According to DFT (PBEsol), PbSe2 (I4/mcm) has a volume of 26.2 A^3/atom. According to r2SCAN meta-GGA, Hf4AlSiC2 (P-6m2) has a volume of 16.0 A^3/atom. According to HSE06+D3, ordered Zn0.75Cd0.25At2 (P-3m1) has a volume of 36.5 A^3/atom. According to r2SCAN meta-GGA, ordered Si0.5Sn0.25Ge0.25 (Fmm2) has a volume of 25.4 A^3/atom. According to DFT (PBEsol), In4Ga3P3As4 (R3m) has a volume of 24.6 A^3/atom. According to HSE03, CdSn (Pm-3m) has a volume of 25.5 A^3/atom. According to HSE06 hybrid DFT, InAl3BiAs3 (Pm) has a volume of 26.3 A^3/atom. According to HSE06 hybrid DFT, Mg2HfO4 (C2/m) has a volume of 12.7 A^3/atom. As measured, TaS2 (P63/mmc) has a volume of 19.18 Å³/atom (diffraction). At the BEEF-vdW level, 2H-TaS2 (P63/mmc) shows a volume of 21.0 A^3/atom. At the PET-OMAD-S (machine-learned potential) level, Mo2RhNi (Pmmm) shows a volume of 13.5 A^3/atom. According to r2SCAN+rVV10, SrCa3Pt (Pm-3m) has a volume of 37.2 A^3/atom. At the HSE06 hybrid DFT level, Sc2GeTe (P63/mmc) (+3.6% [11-20] uniaxial strain) shows a volume of 23.7 A^3/atom. At the PET-OMat-S (machine-learned potential) level, AlB2P3 (P3m1) shows a volume of 14.5 A^3/atom. At the MACE-MPA-0 (machine-learned potential) level, HfTi2SiO8 (Cmm2) (at 4.5 GPa) shows a volume of 10.2 A^3/atom. At the PET-OMat-S+D3(BJ) (machine-learned potential) level, ordered Mg0.875Cd0.125O (R-3m) shows a volume of 9.8 A^3/atom. Experiment gives MgTiO3 (R-3) a volume of 10.25 Å³/atom (diffraction). According to DFT (PBEsol), MgTiO3 (Pm-3m) has a volume of 11.0 A^3/atom. At the DFT (PBEsol) level, LaYCu2Si2 (P-3m1) shows a volume of 19.3 A^3/atom. Experimentally, Ga2S3 (Cc) has a volume of 21.34 Å³/atom (294 K, diffraction). According to DFT (PBEsol), hexagonal Ga2S3 has a volume of 21.3 A^3/atom. At the HISS level, YCd2PO6 (R-3) shows a volume of 11.0 A^3/atom. According to PET-OMat-S (machine-learned potential), ordered Ga0.5Al0.5P0.25As0.75 (Fmm2) (-0.75% isotropic strain within the (001) plane) has a volume of 22.7 A^3/atom. At the HISS level, Nb3Mo2Ru (P4/mmm) shows a volume of 16.1 A^3/atom. At the GFN1-xTB (tight binding) level, Ga5BN6 (P3m1) shows a volume of 11.5 A^3/atom. According to r2SCAN0, Ga3BSb4 (P-4m2) has a volume of 25.4 A^3/atom. According to MACE-MPA-0 (machine-learned potential), HfV2O (Cmmm) has a volume of 14.6 A^3/atom. At the BEEF-vdW level, Cs3RbAuBr3 (Amm2) shows a volume of 50.9 A^3/atom. According to DFT-LDA, ordered HgSe0.5S0.5 (P1) has a volume of 23.1 A^3/atom. According to DFT (PBEsol), IrAsTe (P213) has a volume of 19.6 A^3/atom. At the DFT (PBEsol) level, ordered GeS0.25Se0.25Te0.5 (R3m) (-1% isotropic strain within the (0001) plane) shows a volume of 23.1 A^3/atom. At the r2SCAN meta-GGA level, MgCd2HgSe4 (I-42m) (+1.2% biaxial strain in the (001) plane) shows a volume of 28.5 A^3/atom. Experimentally, BaZnLa2O5 (I4/mcm) has a volume of 15.38 Å³/atom (diffraction). According to DFT (PBEsol), BaZnLa2O5 (Immm) has a volume of 15.3 A^3/atom. According to SevenNet-l3i5+D3(BJ) (machine-learned potential), ordered InP0.2As0.8 (I-4m2) (-1.2% isotropic strain within the (001) plane) has a volume of 27.7 A^3/atom. According to r2SCAN+SOC, Rh3Zn5 (Cmmm) has a volume of 13.4 A^3/atom.